formula  space group  system  observed  functional  result
Ba2LuNbO6  Fm-3m  -  -  GW (G0W0 from r2SCAN)  calculated energy gap 4.91 eV
MnSiB  Pnma  compare: mixture  -  BEEF-vdW  DFT formation energy E_form (BEEF-vdW) -0.291 eV/atom; formation energy uncertainty from the BEEF-vdW ensemble 0.174 eV/atom; spread in the energy relative to the mixture of competing phases 108 meV/atom; share of ensemble functionals that energetically favor it over the mixture of competing phases 35 %
Co₂BO₄  Imma  -  -  r2SCAN+U  maximum local magnetic moment 2.95 μB; μ0M 1.40 T; FM stabilisation energy against the most favourable competing order 9 meV per magnetic atom
stannic fluoride  C2/c  -  SnF4 (I4/mmm): volume = 13.01 Å³/atom (diffraction)  DFT-PBE  mean atomic volume 24.2 Å³ per atom
KSbS₂  Cc  -  KSbS2 (C2/c): band gap = 1.67 eV (polycrystal, 300 K, database entry flagged as not calculated)  DFT-HSE06  calculated minimum direct band gap 2.53 eV
sodium hexachloromolybdate(III)  P3̄1c  -  -  DFT-PBE  calculated energy gap 1.81 eV
SrCu2Te2  P-3m1  -  -  DFT-HSE06  calculated energy gap 1.77 eV
ordered CdBr₀.₇₅Cl₁.₂₅  P3̄m1  -  -  HSEsol  calculated minimum direct band gap 4.49 eV; ρ_calc 4.28 g/cc; decomposition energy ΔEd (compound minus competing phases) 2 meV/atom
MnFeIr₄  P4/mmm  -  -  DFT-PBE  mean atomic volume 13.7 Å³ per atom
LaLu2BiO6  Pmc21  -  -  DFT-r2SCAN  mean atomic volume 14.5 Å³ per atom
AgBiO₂  C2/m  -  -  DFT-r2SCAN  mean atomic volume 18.5 Å³ per atom
RbLiSb2O6  R-3  -  -  r2SCAN+rVV10  mean atomic volume 14.5 Å³ per atom
Fe₅Si₃C  P6₃/mcm  -  -  DFT-PBEsol  ρ_calc 6.80 g/cc; density of states at the Fermi energy 0.67 per eV per atom
scandium orthotantalate  P2₁  -  -  DFT-r2SCAN  calculated energy gap 3.69 eV
MnHfF₆  R3̄  -  MnHfF6 (Fm-3m): density = 4.25 g/cm³ (X-ray density, X-ray powder diffraction)  r2SCAN+U  ρ_calc 4.45 g/cc; decomposition energy ΔEd (compound minus competing phases) -2 meV/atom
RbZnP  P63/mmc  -  -  DFT-HSE06  E_f -0.48 eV/atom
CsNaCu₆S₄  R3m  -  -  DD-r2SCANH with spin-orbit coupling  Eg^dir − Eg (DD-r2SCANH) 0.00 eV
Hf₃VNi₂Si₄  Cm  -  -  DFT-r2SCAN  shear modulus 87 GPa; elastic modulus (E) 221 GPa
KNa₂Cu₃Te₃  P4/nmm  -  -  r2SCAN+rVV10  mean atomic volume 23.5 Å³ per atom
WMo₃Se₄I₄  R3m  -  -  DFT-HSE06  calculated minimum direct band gap 1.90 eV
Ba2LaRuO6  C2/m  -  ordered moment = 1.96 μB (for Ru, give or take 0.1, by neutron diffraction)  DFT-PBE  maximum local magnetic moment 1.50 μB; μ0M 0.00 T; FM stabilisation energy against the most favourable competing order -54 meV per magnetic atom
diyttrium triselenide  Fddd  -  -  r2SCAN+rVV10  E_f -2.19 eV/atom
CuNi₂Cl₇  P3̄  -  -  DFT-r2SCAN  E_f -0.80 eV/atom
Na₃LuSb₂  Pn3̄m  -  -  DFT-HSE06  calculated minimum direct band gap 1.87 eV
CsMgNbO₄  F4̄3m  -  -  r2SCAN+rVV10  E_f -2.75 eV/atom
thallium monobromide  R3̄  -  TlBr (CsCl type, Pm-3m): band gap = 2.68 eV  DFT-HSE06  calculated energy gap 2.94 eV
MnHfTaO6  Pc  -  -  DFT-PBE  net spin moment 0.00 Bohr magnetons per atom
LiCaAu  Pnma  -  -  DFT-r2SCAN  ρ_calc 6.08 g/cc; decomposition energy ΔEd (compound minus competing phases) -28 meV/atom; energy of cohesion 2.99 eV/atom; density of states at the Fermi energy 0.39 per eV per atom
barium dihydroxide  Cc  -  Ba(OH)2 (P21/c): volume = 12.37 Å³/atom (100 K, diffraction)  DFT-r2SCAN  mean atomic volume 12.3 Å³ per atom
hP16-tungsten triboride  -  -  -  DFT-r2SCAN  ρ_calc 9.81 g/cc; decomposition energy ΔEd (compound minus competing phases) 11 meV/atom; energy of cohesion 6.94 eV/atom; density of states at the Fermi energy 0.06 per eV per atom
NaTlPb2F6  P3m1  -  -  DFT-r2SCAN  mean atomic volume 17.6 Å³ per atom
TlVO₂F₂  P2₁/m  -  -  DFT-HSE06  calculated minimum direct band gap 3.24 eV